La2RhIn4Ge2 (space group I4/mmm) / r2SCAN / unit cell dimension a 4.527 Å / unit cell dimension c 21.40 Å / crystallographic density D_x 7.460 g/cm³ / average nearest-neighbor distance 2.892 Å
orthorhombic SnSi₄C (space group No. 44), -2.4% equibiaxial strain in (001) / r2SCAN / unit cell dimension a 3.578 Å / b-axis lattice constant 3.688 Å / unit cell dimension c 16.41 Å / crystallographic density D_x 3.728 g/cm³ / average nearest-neighbor distance 2.195 Å / minimum first-shell distance around Si 2.029 Å
cubic Ba₂CdSeO₆ (space group No. 225) / HSE06 / unit cell dimension a 8.164 Å / crystallographic density D_x 6.860 g/cm³ / average nearest-neighbor distance 2.072 Å
trigonal CuPbF₆ (space group No. 147) / PBEsol (remark: doubtful) / unit cell dimension a 5.239 Å / unit cell dimension c 14.73 Å / crystallographic density D_x 5.473 g/cm³ / average nearest-neighbor distance 1.998 Å
monoclinic Ta₂O₅ (tantalum pentoxide) (space group No. 12) / HSE06 / unit cell dimension a 8.615 Å / b-axis lattice constant 6.675 Å / unit cell dimension c 5.889 Å / crystallographic density D_x 5.809 g/cm³ / average nearest-neighbor distance 1.870 Å / interaxial angle β in the conventional cell 131.7 degrees; vs experimental value: Ta2O5 (phase not stated): density = 8.2 g/cm³ (printed as specific gravity)
tetragonal PtNi₄Al₅ (space group No. 83), -1% equibiaxial strain in (001) / r2SCAN / unit cell dimension a 6.437 Å / unit cell dimension c 2.948 Å / crystallographic density D_x 7.677 g/cm³ / average nearest-neighbor distance 2.485 Å / minimum first-shell distance around Al 2.468 Å / longest Al–neighbour distance in the first coordination sphere 3.024 Å
monoclinic BaSF₆ (space group No. 5) / PBEsol / unit cell dimension a 6.697 Å / b-axis lattice constant 6.726 Å / unit cell dimension c 5.986 Å / crystallographic density D_x 3.715 g/cm³ / average nearest-neighbor distance 1.943 Å / interaxial angle β in the conventional cell 110.0 degrees
tetragonal HoBi₂O₄I (space group No. 123) / PBEsol / unit cell dimension a 3.890 Å / unit cell dimension c 9.494 Å / crystallographic density D_x 8.944 g/cm³ / average nearest-neighbor distance 2.421 Å; vs experimental value: a = 3.897, c = 9.559 Å (diffraction)
BaAlGeF (space group P4/nmm) / r2SCAN / unit cell dimension a 4.223 Å / unit cell dimension c 9.885 Å / crystallographic density D_x 4.823 g/cm³ / average nearest-neighbor distance 2.618 Å
tetragonal Sn₄GeTe₅ (space group No. 79), +2% equibiaxial strain in (001) / r2SCAN / unit cell dimension a 10.16 Å / unit cell dimension c 6.374 Å / crystallographic density D_x 5.984 g/cm³ / average nearest-neighbor distance 2.954 Å / minimum first-shell distance around Te 2.758 Å / longest Te–neighbour distance in the first coordination sphere 3.616 Å
Cu2MnGeS4 (space group I-42m), -1% biaxial strain in the (001) plane / r2SCAN / unit cell dimension a 5.335 Å / unit cell dimension c 10.59 Å / crystallographic density D_x 4.219 g/cm³ / average nearest-neighbor distance 2.276 Å / minimum first-shell distance around Cu 2.285 Å / longest Cu–neighbour distance in the first coordination sphere 2.285 Å; vs experimental value: unstrained Cu2MnGeS4 (orthorhombic, Pmn21): density = 4.0999 g/cm³ (X-ray density)
Hf3PbO (space group Cmcm), -2% biaxial strain in the (010) plane / r2SCAN / unit cell dimension a 3.198 Å / b-axis lattice constant 11.87 Å / unit cell dimension c 9.345 Å / crystallographic density D_x 14.20 g/cm³ / average nearest-neighbor distance 2.390 Å / minimum first-shell distance around Hf 2.210 Å
rhombohedral In₄AlP₄Sb (space group No. 160), -0.5% [0001] uniaxial strain / r2SCAN / unit cell dimension a 4.202 Å / unit cell dimension c 51.50 Å / crystallographic density D_x 4.630 g/cm³ / average nearest-neighbor distance 2.525 Å / minimum first-shell distance around P 2.353 Å / longest P–neighbour distance in the first coordination sphere 2.565 Å
monoclinic Fe₄Pt₃Pd₂ (space group No. 12) / PBEsol / unit cell dimension a 8.379 Å / b-axis lattice constant 3.806 Å / unit cell dimension c 7.979 Å / crystallographic density D_x 13.91 g/cm³ / average nearest-neighbor distance 2.612 Å / interaxial angle β in the conventional cell 106.6 degrees
Sr2Zn4Ga3Sn (space group P-4m2) / r2SCAN / unit cell dimension a 4.398 Å / unit cell dimension c 10.95 Å / crystallographic density D_x 5.997 g/cm³ / average nearest-neighbor distance 2.735 Å / minimum first-shell distance around Zn 2.507 Å / longest Zn–neighbour distance in the first coordination sphere 2.724 Å
orthorhombic Pt₂NiZn (space group No. 47), magnetic ordering: ferromagnetic / r2SCAN / unit cell dimension a 2.800 Å / b-axis lattice constant 3.531 Å / unit cell dimension c 5.552 Å / crystallographic density D_x 15.55 g/cm³ / average nearest-neighbor distance 2.640 Å
triclinic C₂₆H₁₇F₂NO₄ (space group No. 2), under 6 GPa / rVV10 / unit cell dimension a 8.498 Å / b-axis lattice constant 8.864 Å / unit cell dimension c 11.33 Å / crystallographic density D_x 1.874 g/cm³ / average nearest-neighbor distance 1.172 Å / minimum first-shell distance around O 1.220 Å; vs experimental value: C26H17F2NO4 (P-1): a = 9.309, b = 9.593, c = 12.074 Å (single crystal, 173 K, single-crystal X-ray diffraction, on the paper's own axes)
Pb3HgTe4 (space group P4/mmm), at 2 GPa / r2SCAN / unit cell dimension a 4.483 Å / unit cell dimension c 12.72 Å / crystallographic density D_x 8.656 g/cm³ / average nearest-neighbor distance 3.142 Å / minimum first-shell distance around Hg 3.127 Å / longest Hg–neighbour distance in the first coordination sphere 3.170 Å
orthorhombic SrPbGeSe₄ (space group No. 40) / r2SCAN / unit cell dimension a 10.48 Å / b-axis lattice constant 10.47 Å / unit cell dimension c 7.460 Å / crystallographic density D_x 5.545 g/cm³ / average nearest-neighbor distance 2.547 Å / minimum first-shell distance around Se 2.364 Å
NbWMoS6 (space group P3m1), +1.5% uniaxial strain along [11-20] / r2SCAN+D3(BJ) / unit cell dimension a 3.226 Å / unit cell dimension c 18.20 Å / crystallographic density D_x 5.668 g/cm³ / average nearest-neighbor distance 2.420 Å / minimum first-shell distance around S 2.406 Å / longest S–neighbour distance in the first coordination sphere 2.454 Å
hexagonal TaNb₂MoS₈ (space group No. 187), +4.5% [11̄00] uniaxial strain / r2SCAN+D3(BJ) / unit cell dimension a 3.389 Å / unit cell dimension c 24.33 Å / crystallographic density D_x 5.084 g/cm³ / average nearest-neighbor distance 2.453 Å / minimum first-shell distance around Mo 2.427 Å / longest Mo–neighbour distance in the first coordination sphere 2.478 Å
rhombohedral Mg₃Hg₂STe₄ (space group No. 160) / HSE06 / unit cell dimension a 4.496 Å / unit cell dimension c 55.06 Å / crystallographic density D_x 5.253 g/cm³ / average nearest-neighbor distance 2.726 Å / minimum first-shell distance around Te 2.764 Å / longest Te–neighbour distance in the first coordination sphere 2.830 Å
trigonal Sr₃Al₃Si₂NbO₁₄ (space group No. 150) / r2SCAN / unit cell dimension a 8.233 Å / unit cell dimension c 5.014 Å / crystallographic density D_x 4.044 g/cm³ / average nearest-neighbor distance 1.810 Å
UTi2O6 (space group C2/m) / PBEsol / unit cell dimension a 9.918 Å / b-axis lattice constant 3.728 Å / unit cell dimension c 6.820 Å / crystallographic density D_x 6.545 g/cm³ / average nearest-neighbor distance 1.934 Å / interaxial angle β in the conventional cell 120.1 degrees; vs experimental value: a = 9.812, b = 3.77, c = 6.925 Å (brannerite (monoclinic), powder, diffraction, on the paper's own axes), density = 6.35 g/cm³ (brannerite, single crystal)